rVV10 predicts that cubic SiS₂ (silicon(IV) sulfide) (space group No. 205) has an E − E(P6322) of 209.9 meV atom⁻¹.

r2SCAN+D3(BJ) gives In4SeS3 (space group Cm) (remark: doubtful: it includes the strain energy of another functional's geometry) a formation energy per atom of -0.73 eV atom⁻¹.

MS2 gives hexagonal MgZrTe₂ (space group No. 194) (at 1 GPa) a volume per atom of 24.4 Å³/atom.

LDA predicts that orthorhombic MoNbS₄ (space group No. 51) (remark: doubtful: it includes the strain energy of another functional's geometry) has a ΔE relative to the Pmmn configuration of 1.318 meV atom⁻¹.

r²SCAN predicts that YPt2Si (space group P63/mmc) has a formation energy per atom of -1.16 eV atom⁻¹.

PET-OMat-S (machine-learned potential) gives orthorhombic Tl₂LiAgBr₂Cl₂ (space group No. 25) (remark: without LO-TO splitting) a maximum zone-center phonon frequency (no LO-TO splitting) of 228 cm-1.

PBEsol gives alpha-ditantalum carbide (biaxially strained by +3% in the (11-20) plane) a volume per atom of 14.2 Å³/atom. Experiment gives unstrained Ta2C (P-3m1) a volume of 13.77 Å³/atom (293 K, diffraction).

PET-OMAD-S (machine-learned potential) gives Rb2KI3Br6 (space group C2/m) a Hill shear modulus of 3.19 GPa, an E_Hill of 8.77 GPa, a Poisson's ratio (Voigt–Reuss–Hill average) of 0.374, an aggregate compressional wave velocity V_P of 1.963 km/s, a polycrystalline shear wave velocity of 0.881 km/s and an elastic-constant Debye temperature T_D of 89.59 K.

PBEsol gives triclinic Cd₂Si₂PAs₃ (space group No. 1) (P1 atomic arrangement with 58% mixed pairs) a density of states within about 0.4 eV of the Fermi energy of 0.174 states/eV per atom and a ΔE relative to the C2 configuration of 96.14 meV atom⁻¹.

PBEsol predicts that cubic TaCo₄Au (space group No. 216) (FM) has a volume per atom of 12.1 Å³/atom.

r2SCAN+rVV10 gives orthorhombic PbSiC₂ (space group No. 25) (remark: doubtful) a Fermi-surface average of v_F of 7.142 10⁵ m/s.

HSE06 predicts that rhombohedral Sr₂CaB₆O₁₂ (space group No. 148) has a formation energy per atom of -2.83 eV atom⁻¹.

MS0 gives tetragonal KNa₂AgO₂ (space group No. 139) a volume per atom of 17.4 Å³/atom.

LDA+U predicts that orthorhombic MnGaNO (space group No. 29) (remark: not the ground state) has a largest atomic spin magnetic moment of 4.031 Bohr magnetons.

WC predicts that D022 VNi₃ has a density of states within about 0.2 eV of the Fermi energy of 0.663 states/eV per atom and a Fermi-surface average of v_F of 2.728 10⁵ m/s.

WC gives chalcopyrite silver aluminum diselenide (space group No. 122) (+0.8% axial strain in the [110] direction) an E_strained − E_unstrained of 0.256 meV atom⁻¹ and a σ (uniaxial, tension positive) of 0.449 GPa.

MACE-MPA-0+D3(BJ) (machine-learned potential) predicts that rhombohedral MgCd₄S₃Te₂ (space group No. 160) (-1.5% axial strain in the [0001] direction) has an E_strained − E_unstrained of 1.045 meV atom⁻¹ and a σ (uniaxial, tension positive) of -0.766 GPa.

LDA predicts that tetragonal SrPO₃ (space group No. 139) has a volume per atom of 10.6 Å³/atom.

HSE06 gives NpPd2Si2 (space group I4/mmm) a density of states within about 0.4 eV of the Fermi energy of 0.548 states/eV per atom and a largest atomic spin magnetic moment of 3.316 Bohr magnetons.

r²SCAN predicts that Ba3RuFe2Se9 (space group P-3m1) (remark: doubtful: it includes the strain energy of another functional's geometry) has a formation energy per atom of -0.93 eV atom⁻¹.

r2SCAN+rVV10 predicts that TaRu2Co (space group Pmm2) has a density of states within about 0.2 eV of the Fermi energy of 1.008 states/eV per atom.

PBEsol gives monoclinic SrTaBr₇ (space group No. 11) a formation energy per atom of -1.41 eV atom⁻¹.

r²SCAN gives trigonal W₂RuCo₂Si₄ (space group No. 156) a formation energy per atom of -0.21 eV atom⁻¹.

HSE06 predicts that fergusonite gadolinium orthoniobate ((001) biaxial strain, ε_∥ = +3%, ε_⊥ = 0) has a magnetic moment of 1.17 μB/atom.

r²SCAN predicts that CoNi12Ga3 (space group P4/mmm) has a formation energy per atom of -0.22 eV atom⁻¹.

PBEsol gives monoclinic PtCuZn₄ (space group No. 12) (remark: without LO-TO splitting) a maximum zone-center phonon frequency (no LO-TO splitting) of 210 cm-1.

PET-OMat-S (machine-learned potential) gives triclinic Rh₄Co₆NiRu (space group No. 2) a formation energy per atom of 0.08 eV atom⁻¹.

PET-OMAD-S (machine-learned potential) predicts that orthorhombic TaAlRu (space group No. 51) has a volume per atom of 15.3 Å³/atom.

PBEsol gives hexagonal SrLa₂Ag₃Au₃ (space group No. 189) (in the SrLa₂Cu₃Ag₃ lattice) a density of states within about 0.2 eV of the Fermi energy of 0.583 states/eV per atom.

MS0 gives monoclinic C₂₆H₁₆S₂ (space group No. 14) a calculated minimum direct energy gap of 2.635 eV.

HSE06 predicts that orthorhombic Ba₂SrY₃Ag₃Al₃ (space group No. 44) has a calculated band gap E_g of 0.00 eV.

rev-vdW-DF2 gives WMo3SSe7 (space group Pm) a formation energy per atom of -0.69 eV atom⁻¹.